Experiment gives unstrained CrN (orthorhombic antiferromagnetic, Pnma) an ordered moment of 2.36 μB (for Cr, neutron diffraction). When CrN [I4/mmm] (-2.4% biaxial strain in the (001) plane) is calculated with r²SCAN, the DOS within ~0.4 eV of E_F is 0.225 states/eV per atom and the maximum local spin moment is 2.453 Bohr magnetons. We ran PBEsol on orthorhombic RuCaO3 [Pnma] and found that its DOS within ~0.4 eV of E_F is 0.669 states/eV per atom, its spin polarization near E_F is -13.23 % and its maximum local spin moment is 0.632 Bohr magnetons.